Calculated properties

[DFT (PBEsol)] Bi2Cr2Ra (space group I4/mmm), +2% biaxial strain in the (110) plane: strain normal to the (110) plane = -1.911 %
[HISS] BaAgCu2 (space group R-3m): density of states within about 0.2 eV of the Fermi level = 0.322 states/eV per atom, mean Fermi velocity = 6.875 10⁵ m/s
[r²SCAN+D3(BJ)] C18H10Cl2O2S2 (space group P-1), at 1 GPa: calculated band gap = 1.4 eV [observed: C18H10Cl2O2S2 (P-1) at ambient pressure: optical gap 2.08 eV (295 K, optical spectroscopy)]
[PET-OMat-S (machine-learned potential)] In3PtPd (space group P2/m): energy of formation = -0.5 eV per atom
[PET-OMAD-S (machine-learned potential)] SnCuSb (space group F-43m): shear modulus (Hill average) = 8.09 GPa, Young's modulus (Hill average) = 23.39 GPa, elastic constant C11 = 112.0 GPa, elastic constant C12 = 52.44 GPa, elastic constant C44 = 1.94 GPa, Poisson's ratio (Hill average) = 0.446
[DFT (r2SCAN)] MgIrF6 (space group R-3) (remark: doubtful: two programs disagree under PBEsol): lattice constant a = 5.025 Å
[rev-vdW-DF2] PtHf2S4Te2 (space group P3m1): density of states within about 0.2 eV of the Fermi level = 0.212 states/eV per atom
[rSCAN] Heusler TiCo2Sn (space group Fm-3m), +1.5% biaxial strain in the (110) plane: density of states within about 0.2 eV of the Fermi level = 0.222 states/eV per atom, mean Fermi velocity = 4.354 10⁵ m/s, spin polarisation near the Fermi level = 99.05 %, largest spin moment on one atom = 1.204 μB [observed: unstrained TiCo2Sn (Fm-3m): ordered moment 1.03 μB (for Co, Moment per Co)]
[DFT (PBEsol)] AlB2P3 (space group P6_3mc): volume = 14 Å³ per atom
[DFT (PBEsol)] In2Pb3O6 (space group I4/mmm): lowest optical phonon at the zone centre (negative if imaginary) = -145.3 cm⁻¹, onset of strong absorption (10 per μm) = 2.221 eV, reflectance at 589 nm = 28.45 %, refractive index at 589 nm = 3.245, extinction coefficient at 589 nm = 0.348, refractive index at 193 nm = 1.811
[SevenNet-l3i5 (machine-learned potential)] InCrTe4 (space group P2/m), -1.5% uniaxial strain along [010]: volume = 29 Å³ per atom
[DFT (r2SCAN)] TiZn2Ag4GeS8 (space group C2): mean distance from the S site to its 4 nearest neighbours = 2.423 Å